Calculated properties

As measured, Co (Fm-3m) has a volume of 11.17 Å³/atom (diffraction).
Task: estimate the OFR2 result for cubic Co (#225).
Answer: volume per atom 10.4 Å3/atom

Task: estimate the DFT-HSE06 result for monoclinic Al2LaCaSi2 (#12).
Answer: volume per atom 22.6 Å3/atom

Q: What does r²SCAN+D3(BJ)-ATM give for In2Al2Te5S (Cm)?
A: The volume per atom is 31.1 Å3/atom.

Task: estimate the DFT-r2SCAN result for monoclinic Sn3CaGeO9 (#5).
Answer: volume per atom 14.4 Å3/atom